Computed values

Crystal & Symmetry & System & Theory & Computed E$_{gap}$ [eV] & experimental value \\
\hline
orthorhombic CdCu$_2$O$_3$ & Pmmn & - & HSE & 0.00 & - \\
Cs3RbPd2Te4 & C2 & at 1 GPa & revPBE0 & 1.92 & - \\
tetragonal SrMgO$_2$ & P4/mmm & - & AM05 & 1.89 & - \\
tetragonal Cd$_2$GeSiSb$_4$ & I$\bar{4}$ & - & r²SCAN & 0.16 & - \\
rhombohedral In$_5$Al$_2$As$_5$Sb$_2$ & R3m & - & GGA-PBEsol & 0.00 & - \\
Ca3Zn2Ga & P4/mmm & - & DFT-LDA & 0.00 & - \\
tetragonal HfSnS$_4$ & I$\bar{4}$ & - & SOGGA11-X & 4.38 & - \\
tetragonal SrCrO$_4$ & I4$_1$/amd & - & HSE & 3.72 & SrCrO4 (P21/c): optical gap 2.45 eV (taken as an indirect gap, at an unstated temperature, by optical absorption, on a single crystal) \\
monoclinic MgCd$_3$Te$_2$SSe & Pm & - & HSE & 1.84 & - \\
Ba2BiTaO6 & R-3 & at 10 GPa & rVV10 & 2.41 & Ba2BiTaO6 (R-3): band gap 3.2 eV (film, 40 nm, optical absorption) \\
cubic Ba$_2$ZrTiO$_6$ & Fm$\bar{3}$m & - & PBE0 & 4.64 & Ba2ZrTiO6 (alloy, Pm-3m): band gap 3.3 eV (diffuse reflectance) \\
α-PbO$_2$ & Pbcn & - & PBEsol+D3(BJ) & 0.00 & PbO2 (β, P42/mnm): optical gap 1.7 eV \\
cubic CuGaGe & F$\bar{4}$3m & - & r2SCAN+rVV10 & 0.00 & - \\
tetragonal TiSi$_2$C$_3$ & I$\bar{4}$m2 & +0.75% uniaxial strain along [001] & r2SCAN0 & 2.53 & - \\
NiTa2S2O4 & Cm & - & HSE & 1.81 & - \\
β-Ga$_2$O$_3$ & C2/m & -2% uniaxial strain along [010] & PBE0 & 4.96 & unstrained Ga2O3 (C2/m): band gap 4.9 eV (direct) \\
tetragonal RhAu$_2$Zn$_3$ & P4/mmm & - & HISS & 0.00 & - \\
Zr2Pd3Si & R-3m & - & HSE & 0.00 & - \\
tetragonal ZnSc$_3$Ru$_2$ & P4/mmm & - & HSE & 0.00 & - \\
Zn2AlNO2 & Cmc21 & - & sX-LDA & 3.12 & - \\
trigonal HfTiSn$_2$C$_4$ & P3m1 & -3% biaxial strain in the (11-20) plane, other dimensions held & mBJ & 1.67 & - \\
rhombohedral SnGeSeTe & R3m & at 1.5 GPa & r2SCAN+SOC & 0.41 & - \\
orthorhombic Sn$_2$HfSiO$_8$ & Cmm2 & - & r2SCAN-L & 2.42 & - \\
orthorhombic Cs$_4$Br$_3$I & Cmmm & - & DD-PBE0 & 6.78 & - \\
tetragonal Be$_2$STe & I$\bar{4}$2d & +3.6% biaxial strain in the (001) plane, other dimensions held & mBJ & 2.93 & - \\
tetragonal Be$_2$CuScTe$_4$ & I$\bar{4}$2m & - & DD-r2SCANH & 2.08 & - \\
delta′-Ti$_2$N & - & +2% biaxial strain in the (001) plane & HSE12s & 0.00 & - \\
4H-SnS$_2$ & - & at 4.5 GPa & HSE06+D3(BJ) & 1.73 & SnS2 (4-layer polytype, P63mc) at ambient pressure: band gap 2.22 eV (optical absorption) \\
Hf3S4Te2 & C2/m & -1% biaxial strain in the (100) plane & HSE06+D3(BJ) & 0.00 & - \\
InGa2AlO6 & R-3 & +1.5% biaxial strain in the (0001) plane, other dimensions held & r2SCAN+D3(BJ)-ATM & 3.07 & - \\
cubic Hf$_3$ZnN & Pm$\bar{3}$m & - & HSE & 0.00 & - \\
RbNa2H3 & Immm & - & r2SCAN0 & 5.03 & - \\